Simulation summary

K2Pd3Te4 (space group Fmmm), (001) surface, 13.5 Å film by DFT-HSE06 → ionization energy 3.91 eV
Ti5Co6Ni(001) (space group Immm), film 5.9 angstroms in thickness by DFT-PBEsol → surface energy 2.45 J/m2
MgCdZnSe3(11-20) (space group P3m1), film 4.2 angstroms in thickness by PET-OMAD-S (machine-learned potential) → surface energy 0.33 J/m2
2H-tantalum(IV) selenide (space group P63/mmc), Cu-for-Ta substitution (Cu(Ta)), 1/8 substitution by DFT (LDA) (remark: doubtful: it includes the strain energy of another functional's geometry) → substitution energy 2.95 eV
V4GaSi (space group P4/mmm) by DFT-PBEsol → density of states within about 0.4 eV of the Fermi level 0.796 states/eV per atom
CaZnIn4 (space group Cmcm), (110) surface, 4.3 Å film by DFT-r2SCAN → density of states within about 0.2 eV of the Fermi level 0.428 states/eV per atom
vanadium(IV) oxide(R) by DFT-PBEsol → density of states within about 0.2 eV of the Fermi level 0.502 states/eV per atom, spin polarisation near the Fermi level 82.04 %, largest spin moment on one atom 0.860 μB
layered perovskite SRO214(001), film 6.3 angstroms in thickness by DFT-PBEsol → surface energy 0.75 J/m2
Ti6NO2 (space group P-31m), (11-20) surface, 7.7 Å film by PBEsol+U → calculated band gap 0.00 eV
Ca4In2O (space group I41/amd), (001) surface, 13.7 Å film by SevenNet-0 (machine-learned potential) → surface energy 0.40 J/m2
Ta6Nb(10-11) (space group R-3), film 8.2 angstroms in thickness by DFT-PBEsol → work function 4.06 eV
NiHfAs2(001) (space group Pnma), film 19.4 angstroms in thickness by DFT (LDA) → density of states within about 0.2 eV of the Fermi level 0.566 states/eV per atom
beta-hafnium molybdate (space group C2/c), P-for-O substitution (P(O)) (3-fold site), 1/32 substitution by DFT-PBEsol → calculated gap between filled and empty levels 0.483 eV
IrCo8(001) (space group I4/mmm), film 5.3 angstroms in thickness by DFT-PBEsol → surface energy 3.01 J/m2
Ti5WGe2Si2(010) (space group Cmmm), film 6.5 angstroms in thickness by HISS (remark: doubtful: it includes the strain energy of another functional's geometry) → surface energy 1.51 J/m2
LuSn2, (001) film, about 8 Å thick, with Y for the outermost Lu by DFT-PBEsol → work function 3.82 eV
Pd2NiSn4(10-11) (space group R-3m), film 14.4 angstroms in thickness by DFT-r2SCAN → work function 4.45 eV
Y2ScZn (space group P4mm) by PET-OMAD-S (machine-learned potential) → lowest optical phonon at the zone centre (negative if imaginary) 101.0 cm⁻¹
Sc2Zr3N4 (space group P-3m1), In-for-Sc substitution (In(Sc)), 1/8 substitution by DFT-PBEsol → substitution energy 5.73 eV
MgPtO3 (space group R3c) by MACE-MPA-0 (machine-learned potential) → elastic constant C44 89.11 GPa, Poisson's ratio (Hill average) 0.318, longitudinal speed of sound in a polycrystal 5.761 km/s, transverse speed of sound in a polycrystal 2.974 km/s, elastic Debye temperature 448.2 K
HfSHBr (space group R3m), nanosheet, 1L nanosheet by MS1 → hole mass (harmonic mean over directions) 0.593 m_e
Ge5Si7 (space group Pmm2) by DFT-PBEsol → formation energy 0.02 eV/atom
MoPt2Si2Ge, slab cut parallel to the (010) plane, with a thickness of about 9 Å, orientation given in the ordered crystal's own axes by HSE12s → density of states within about 0.2 eV of the Fermi level 0.383 states/eV per atom
MgBeSe2(11-20) (space group P3m1), film 9.7 angstroms in thickness by PBE0@PBE → calculated band gap 4.62 eV
Co3Ga2Al2(10-11) (space group R-3m), film 10.2 angstroms in thickness by DFT (LDA) → net magnetic moment 0.00 μB/atom
CuNi3Sn2Sb(010) (space group Cm), film 6.0 angstroms in thickness by BEEF-vdW → work function 4.67 eV
CrNi14Cu (space group P4/mmm), neutral Ni vacancy (V(Ni)) (site 2 of 5), 32-atom supercell, referenced to the pure elements by SevenNet-l3i5 (machine-learned potential) → formation energy 1.51 eV
MnAu5Cu6(001) (space group Immm), film 5.9 angstroms in thickness by DFT-HSE06 (remark: doubtful) → work function 4.78 eV
LiCNS(010) (space group Pnma), film 9.1 angstroms in thickness by vdW-DF3-opt2 → calculated smallest direct gap 3.908 eV
ordered K2.5Li0.5Sb (space group R-3m) by WC → mean electron effective mass 0.13 m_e
4H-SnS2 (space group P63mc) by DFT-HSE06 → calculated widest gap near the Fermi level 2.147 eV, calculated gap between filled and empty levels 2.147 eV; vs experiment: band gap = 2.22 eV (4-layer polytype, optical absorption)
LiCoO2 (space group P63/mmc) by SOGGA11 → calculated band gap 0.94 eV